Simulation summary

[DFT-PBEsol] Ca6ZrSe2S6 [Fm-3m]: ΔE_f = -2.04 eV atom⁻¹
[BEEF-vdW] Y2Zn6Sn [P-3m1] (remark: doubtful: it includes the strain energy of another functional's geometry): ΔE_f = -0.29 eV atom⁻¹
[PET-MAD-S 1.6 (machine-learned potential)] V3PtN [Pm-3m]: ΔE_f = -0.90 eV atom⁻¹
[hybrid DFT (HSE06)] Sc2N [P63mc] (remark: doubtful: it includes the strain energy of another functional's geometry): ΔE_f = -1.36 eV atom⁻¹
[RPA@PBEsol] Co2NiRu5 [I4/mmm] (remark: doubtful: it includes the strain energy of another functional's geometry): ΔE_f = 0.19 eV atom⁻¹
[RPA@r²SCAN] KNa5H4F2 [Cm]: ΔE_f = -1.18 eV atom⁻¹
[DFT-PBEsol] Pt6Cd3Ag [Pm]: ΔE_f = -0.14 eV atom⁻¹
[optB88-vdW] Nb3Ni2 [I4/mmm]: ΔE_f = -0.12 eV atom⁻¹
[MACE-MPA-0 (machine-learned potential)] TaW3 [P2/m]: ΔE_f = -0.08 eV atom⁻¹
[hybrid DFT (HSE06)] Cu2SO [Fmmm] (remark: doubtful: it relaxed to a cell whose proportions differ from the given one's by over 8%): ΔE_f = -0.18 eV atom⁻¹
[r²SCAN+D3(BJ)] HgMoO4 [C2/c]: ΔE_f = -1.58 eV atom⁻¹
[r²SCAN+D3(BJ)] NaGaVO4 [I-4]: ΔE_f = -2.22 eV atom⁻¹
[r²SCAN+rVV10+SOC] Rb2SnCl4Br2 [I4/mmm] (remark: doubtful: it includes the strain energy of another functional's geometry): ΔE_f = -1.75 eV atom⁻¹
[MACE-MPA-0 (machine-learned potential)] VAg [Pmma]: ΔE_f = 0.41 eV atom⁻¹
[DFT (LDA)] SrYInSnO6 [R3] (remark: doubtful: it includes the strain energy of another functional's geometry): ΔE_f = -2.72 eV atom⁻¹
[DFT-PBEsol] Sr2MgAl2In [Cm]: ΔE_f = -0.27 eV atom⁻¹
[hybrid DFT (HSE06)] ZnNiP [I4/mmm] (remark: doubtful: it includes the strain energy of another functional's geometry): ΔE_f = -0.40 eV atom⁻¹
[DFT (LDA)] KMgSb [P4/nmm]: ΔE_f = -0.64 eV atom⁻¹
[vdW-DF-cx] SrLaNi2N2 [P-4m2] (remark: doubtful: it includes the strain energy of another functional's geometry): ΔE_f = -0.95 eV atom⁻¹
[hybrid DFT (HSE06)] Ag2SbAlS4 [I-4]: ΔE_f = -0.45 eV atom⁻¹
[PET-OMAD-S (machine-learned potential)] AlZn [I41/amd]: ΔE_f = 0.03 eV atom⁻¹
[vdW-DF-cx] Rb2CaZnF6 [Fm-3m] (remark: doubtful: it includes the strain energy of another functional's geometry): ΔE_f = -3.20 eV atom⁻¹
[r²SCAN+D4] Cu3AsSe4 [P-43m]: ΔE_f = -0.17 eV atom⁻¹; vs observed: Cu3AsSe4 (I-42m): formation enthalpy = -150 kJ/mol (at 298 K, by electromotive force measurements)
[DFT (LDA)] Au2PSe4 [I-42m] (remark: doubtful: it includes the strain energy of another functional's geometry): ΔE_f = 0.26 eV atom⁻¹